DFT results

1. SrNbNO2 in I4cm, tetragonal, ε_[110] = +0.5%, uniaxial: r²SCAN+rVV10 total energy per atom referenced to zero strain 0.265 meV atom⁻¹, uniaxial tensile stress (negative in compression) 1.279 GPa
2. SrMgPdSi2 in I-4m2: DFT-PBEsol ΔEf -0.6 eV atom⁻¹
3. CaZnOSe in P6_3mc, hexagonal: PBEsol+D3 bulk elastic modulus 73 GPa
4. Sn2ZrTiS4Se4 in C2/m: r²SCAN+D3(BJ)-ATM DOS within ~0.4 eV of EF 0.181 states/eV per atom
5. Cu6Zn2N in Fm-3m: r²SCAN+rVV10 DOS within ~0.2 eV of EF 0.362 states/eV per atom
6. ordered Sn0.375Ge0.375Si0.25 in Pmm2, orthorhombic: optPBE-vdW cell volume per atom 28 Å³ per atom
7. SrMnRuP2 in I-4m2, tetragonal: PBEsol+DMFT (remark: not the ground state) largest lasting magnetic moment of any d shell in the paramagnetic regime 1.091 Bohr magnetons, largest instantaneous d-shell magnetic moment 2.184 Bohr magnetons, mass enhancement m*/m 1.925
8. Cs2SrCdBr6 in Fm-3m, cubic: DFT-PBEsol Hill-averaged shear modulus GH 9.36 GPa, aggregate Young's modulus Y (VRH) 24.81 GPa, elastic stiffness c11 47.07 GPa, elastic stiffness c12 11.97 GPa, elastic stiffness c44 5.97 GPa
9. ZrSn3S8 in R-3m, rhombohedral: PET-MAD-S 1.6 (machine-learned potential) lowest optical phonon frequency at Γ (imaginary shown as negative) 56.23 cm⁻¹, directionally averaged lattice thermal conductivity κL at 300 K 5.082 W/m-K, 300 K lattice thermal conductivity (LTC) transverse to the c axis 4.571 W/m-K, κL along the c axis at 300 K 6.104 W/m-K, isotopically pure lattice thermal conductivity κ_pure at 300 K, averaged over x, y and z 5.148 W/m-K
10. Al5Zn in P-6m2, hexagonal: PET-MAD-S 1.6 (machine-learned potential) cell volume per atom 16 Å³ per atom
11. RbAgTe in P6_3/mmc, hexagonal: DFT-PBEsol electron effective mass m* 0.06 mₑ
12. delafossite PtCoO2, external pressure of 5 GPa: DFT-r2SCAN cell volume per atom 10 Å³ per atom
13. SrMgPtGe2 in I-4m2, tetragonal, +0.75% equibiaxial strain in (001): DFT (LDA) DOS within ~0.2 eV of EF 0.357 states/eV per atom
14. Ba2ZnGe in Fm-3m, on the lattice of Ba2ZnSn: HSE12+SOC (remark: doubtful) computed energy gap 0.3 eV
15. Sc3GaN4 in Pmmm, +2.4% biaxial strain in the (010) plane: DFT-PBEsol computed energy gap 0.4 eV
16. SrIn2O4 in Pnma: r²SCAN+D3(BJ)-ATM cell volume per atom 13 Å³ per atom [experimental value: volume = 13.10 Å³/atom (diffraction)]